First-principles data

Crystal	Space group	System	Functional	Volume [Å³ per atom]	observed
BaCoC2O6	R-3m	opposite spins on successive (0001) layers	PBEsol	12	-
Bi2O2Se	I4/mmm	uniaxial [100] strain of -2.4%	PET-OMat-S (machine-learned potential)	19	unstrained Bi2O2Se (I4/mmm): volume 18.49 Å³/atom (diffraction)
Ba2SrLu4O9	R32	-	r²SCAN	16	-
Hf2Co3Si	P63/mmc	-	PBEsol	13	-
CdSn3O4	P4mm	-	rev-vdW-DF2	18	-
In2Al4As5Bi	P3m1	-	OFR2	26	-
Pb5SnSe6	P-3m1	+1% uniaxial strain along [0001]	SG4	28	-
NiAg3Cu4	Pmm2	-	PET-OMat-S (machine-learned potential)	14	-